formula  space group  system  functional  remark  result  experimental value
BaYAs  I4/mmm  -  r²SCAN  -  volume 31.3 Å³ per atom  -
AuF2  Cmce  -  HSE06+D3(BJ)  doubtful: a missing or small moment may come from starting with too little spin, or none  calculated band gap 0.00 eV  -
BaTi2O5  Pnma  +1.5% biaxial strain in the (100) plane  HSE06  -  calculated smallest direct gap 4.678 eV  -
RuNiPtIn  F-43m  -  WC  -  density of states within about 0.2 eV of the Fermi level 1.294 states/eV per atom; mean Fermi velocity 1.677 10⁵ m/s; spin polarisation near the Fermi level -27.25 %; largest spin moment on one atom 0.776 μB  -
Hf4AuGeC2  P-6m2  -  GGA-PBEsol  -  lowest optical phonon at the zone centre (negative if imaginary) 46.42 cm⁻¹  -
Sc4Sb3Se  Pmm2  -  r²SCAN  -  calculated band gap 0.00 eV  -
Mg2PN3  Cmc21  +2.4% biaxial strain in the (100) plane, other dimensions held  mBEEF  -  hole mass (harmonic mean over directions) 1.226 m_e  -
CdGa4P4Se  R3m  -  HSE06  -  calculated smallest direct gap 2.176 eV  -
C5BCl2MnO5  Fdd2  at 3 GPa  r2SCAN+rVV10  -  volume 14.0 Å³ per atom  C5BCl2MnO5 (Fdd2) at ambient pressure: volume = 17.30 Å³/atom (173 K, diffraction)
Sn4Si2TeSe  P-6m2  -  GGA-PBEsol  -  lowest optical phonon at the zone centre (negative if imaginary) 36.02 cm⁻¹  -
tetragonal TlInTe2  -  -3% biaxial strain in the (100) plane  PET-OMat-S (machine-learned potential)  -  energy relative to the unstrained cell 7.579 meV/atom; mean in-plane stress, positive in tension -1.250 GPa  -
BaAl2In2O7  P6_3/m  at 4.5 GPa  TASK  -  calculated band gap 5.28 eV  -
SrRh2O6  P-31m  -  GGA-PBEsol  -  net magnetic moment 0.09 μB per atom  -
S  C2/c  -1.5% biaxial strain in the (100) plane  r2SCAN+D3(BJ)  -  hole mass (harmonic mean over directions) 2.011 m_e; energy relative to the unstrained cell 0.696 meV/atom; mean in-plane stress, positive in tension -0.241 GPa  -
Rb4RuO4  C2/m  -  r²SCAN  -  formation energy -1.39 eV per atom  -
MgNbPt2  P4/mmm  -  PET-OMAD-S (machine-learned potential)  -  shear modulus (Hill average) 81.23 GPa; Young's modulus (Hill average) 208.9 GPa; elastic constant C11 262.8 GPa; elastic constant C12 93.79 GPa; elastic constant C13 128.3 GPa; elastic constant C33 235.3 GPa  -
Hf4Pt4Zn3Cd  P-1  +2.4% biaxial strain in the (010) plane  r²SCAN  -  density of states within about 0.4 eV of the Fermi level 0.400 states/eV per atom; energy relative to the unstrained cell 16.90 meV/atom; mean in-plane stress, positive in tension 6.370 GPa  -
IrNi3Ge2Si2  Pm  -  LDA  doubtful: it includes the strain energy of another functional's geometry  formation energy -0.49 eV per atom  -
Al6SbAs5  R3  -  GGA-PBEsol  -  hole mass (harmonic mean over directions) 0.272 m_e; shear modulus (Hill average) 35.86 GPa; Young's modulus (Hill average) 91.51 GPa; elastic constant C11 121.0 GPa; elastic constant C12 47.44 GPa  -
Pd8TeSe  C2  +2% biaxial strain in the (001) plane  HSE06  -  calculated band gap 0.00 eV  -
Hf3Zr2CrN6  P2/m  -  PET-OMat-S (machine-learned potential)  -  shear modulus (Hill average) 129.5 GPa; Young's modulus (Hill average) 330.7 GPa; Poisson's ratio (Hill average) 0.277; longitudinal speed of sound in a polycrystal 6.358 km/s; transverse speed of sound in a polycrystal 3.531 km/s; elastic Debye temperature 520.6 K  -
KRb3Li4Te4  Amm2  -  PBEsol+D4  -  volume 30.1 Å³ per atom  -
Zr4HgC2Bi  P-6m2  -  vdW-DF-cx  -  volume 18.0 Å³ per atom  -
alpha-cristobalite GeO2  -  -2.4% uniaxial strain along [110]  HSE06  -  calculated band gap 5.33 eV  unstrained GeO2 (rutile, P42/mnm): optical gap = 5.35 eV (direct-allowed transition)
AgZnTaO4  I-4  -  r2SCAN50  -  calculated smallest direct gap 7.600 eV  -
Ba3NiO4  R-3c  +0.5% biaxial strain in the (0001) plane  GGA-PBEsol  -  largest spin moment on one atom 1.247 μB; energy relative to the unstrained cell 0.396 meV/atom; mean in-plane stress, positive in tension 0.841 GPa  -
C6H11AuCl2S3  P212121  +1% uniaxial strain along [001]  r2SCAN+D3(BJ)-ATM  -  mean electron effective mass 2.41 electron masses  -
Hg2SiTe4  I-42m  -  MACE-MPA-0 (machine-learned potential)  -  lowest optical phonon at the zone centre (negative if imaginary) 36.83 cm⁻¹  -
Se  C2221  -1% uniaxial strain along [010]  r2SCAN+D3(BJ)  doubtful: it relaxed to a cell whose proportions differ from the given one's by over 8%  calculated smallest direct gap 1.692 eV  unstrained Se (P3221): smallest direct gap = 1.95 eV (at an unstated temperature)
γ′-Co4N  -  at 8 GPa  vdW-DF2  -  volume 10.7 Å³ per atom  -
YFe2GeP  I4mm  -  GGA-PBEsol  -  volume 14.4 Å³ per atom  -
CsRbBa2P2  P-4m2  -  GGA-PBEsol  -  formation energy -0.60 eV per atom  -